Simulation summary

compound; space group; case; functional; remark; result; expt.
BaAuIn3; I4mm; -; r2SCAN+SOC; -; density of states within about 0.4 eV of the Fermi level 0.398 states/eV per atom; -
Mo₃S₃SeTe₂; Cm; 2D sheet, 1-layer-thick film; LDA; doubtful; ionization energy 5.2 eV; -
TaPd₅Zn₄; P4/mmm; neutral Zn vacancy (site 1 of 2), supercell of 40 atoms; HSE06; -; density of states within about 0.4 eV of the Fermi level 0.277 states/eV per atom; -
Ir₃Zn₇; C2/m; (110) face, d_slab = 14.7 Å; HSE06; doubtful: it includes the strain energy of another functional's geometry; surface energy 1.6 J/m2; -
Ta2WVS8; Imm2; neutral Ta vacancy, 24-atom cell, from the pure elements; HSE06+D3(BJ); doubtful: it includes the strain energy of another functional's geometry; formation energy 6.6 eV; -
TaTiMoPt; I4/mmm; -; PBEsol; -; formation energy -0.5 eV/atom; -
BeZn₃SeTe₃; Cm; (010) face, d_slab = 4.1 Å; PBEsol; -; surface energy 0.3 J/m2; -
PdAgO₂; C2/m; (100) face, d_slab = 11.5 Å; PBEsol; -; ionization energy 4.4 eV; -
MgVO3; Cmcm; Co substituting for Mg, 1 in 6; HISS; -; "calculated widest gap near the Fermi level 5.379 eV; calculated gap between filled and empty levels 5.379 eV; net spin moment of the cell 9 μB; largest spin moment on one atom 2.656 μB"; -
SrMgZnCuSi₂; C2/m; -; PBEsol; -; volume 19 Å³/atom; -
Ca₂FeN₂; C2/m; P at the N position (next to 2 Fe), 1/12 substitution; r2SCAN; "not the ground state; doubtful: the run may have ended in a false, metastable or unconverged electronic or spin state"; substitution energy 0.5 eV; -
ordered Hg₀.₂₅Zn₀.₇₅Te; Cm; -; HSE06; -; formation energy -0.5 eV/atom; -
HgZn₂Se₂Te; P3m1; (112̄0) face, d_slab = 4.2 Å; MS0; -; electron affinity 3.6 eV; -
ordered GeSe₀.₅Te₀.₅; -; 2D sheet, biaxial strain ε∥ = +0.75%; TASK; doubtful; electron affinity 3.1 eV; -
CrCo₄Ga₃; P4/mmm; Sn at the Ga position (14-fold site), 16.7% Sn doping; r2SCAN; doubtful: the cells may be in different spin or electronic states, so their differences needn't come from the stated change; "density of states within about 0.4 eV of the Fermi level 0.525 states/eV per atom; spin polarisation near the Fermi level 35.83 %; net spin moment of the cell 9.526 μB; largest spin moment on one atom 1.873 μB"; -
wolframite-type scandium niobate; P2/c; (110) face, d_slab = 11.0 Å; PBEsol; -; electron affinity 3.6 eV; -
Zr5Co2Ga; I4/mcm; Pb substituting for Ga, 1 in 4; HSE06; doubtful: it includes the strain energy of another functional's geometry; substitution energy 0.6 eV; -
HfTiN; P3m1; (112̄0) face, d_slab = 15.5 Å; HSEsol; -; calculated band gap 0.0 eV; -
Al₃N₂As; P3m1; neutral As vacancy (site 2 of 2), supercell of 48 atoms; r2SCAN; -; density of states within about 0.4 eV of the Fermi level 0.093 states/eV per atom; -
Ba2AuSe; Pmmn; (001) surface, 9.4 Å film; PET-OMat-S (machine-learned potential); -; surface energy 0.4 J/m2; -
W2Ru3Co3; P-6m2; Mo substituting for W (site 2 of 2), 1 in 6; PBEsol; -; density of states within about 0.4 eV of the Fermi level 0.935 states/eV per atom; -
K2NiF4-type Ba₂ZrO₄; -; P at the O position (next to 2 Zr), 1/20 substitution; r2SCAN; doubtful: the cells may be in different spin or electronic states, so their differences needn't come from the stated change; "calculated widest gap near the Fermi level 1.781 eV; calculated gap between filled and empty levels 0.694 eV"; -
Ba₃Mg₄La; P4/mmm; -; r2SCAN; -; "lattice constant a 4.261 Å; lattice constant c 17.16 Å; density 3.455 g/cm³; mean distance to the nearest neighbour 3.643 Å; shortest distance between two atoms 3.447 Å"; -
Sr3Ag3Zn8; C2/m; Al substituting for Zn (5-fold site), 1 in 16; r2SCAN; -; substitution energy -0.1 eV; -
TiNb₆Ga; Amm2; Zr at the Ti position, 1/4 substitution; HSE06; -; density of states within about 0.4 eV of the Fermi level 0.815 states/eV per atom; -
Hf₂TiAl₃; P6₃/mmc; (101̄0) face, d_slab = 4.6 Å; HSE06; -; density of states within about 0.2 eV of the Fermi level 0.786 states/eV per atom; -
Sm₆O₆TeS₂; P3̄1m; -; SevenNet-0 (machine-learned potential); -; elastic Debye temperature 323.5 K; -
MgV₂ZrO₆; R3; neutral F interstitial defect, supercell of 40 atoms; r2SCAN; -; "net spin moment of the cell 15 μB; largest spin moment on one atom 1.594 μB"; -
Cu₅Ge; C2/m; (100) face, d_slab = 11.4 Å; SG4; -; work function 4.1 eV; -
alpha-PbO2-type germania; -; Pd at the Ge position, 1/8 substitution; HSE06; -; "calculated widest gap near the Fermi level 3.493 eV; calculated gap between filled and empty levels 3.493 eV"; undoped GeO2 (rutile, P42/mnm): band gap 4.68 eV (10 K, optical absorption)
ScAuO3; Cmmm; neutral Sc vacancy, 30-atom cell; PBEsol; doubtful: the moment doesn't fit the electron count, so bands are partly filled on this k-mesh; "net spin moment of the cell 2.74 μB; largest spin moment on one atom 0.402 μB"; -
CaPd₂In₇; I4/mmm; neutral In vacancy (5-fold site), supercell of 30 atoms; vdW-DF-cx; -; density of states within about 0.4 eV of the Fermi level 0.416 states/eV per atom; -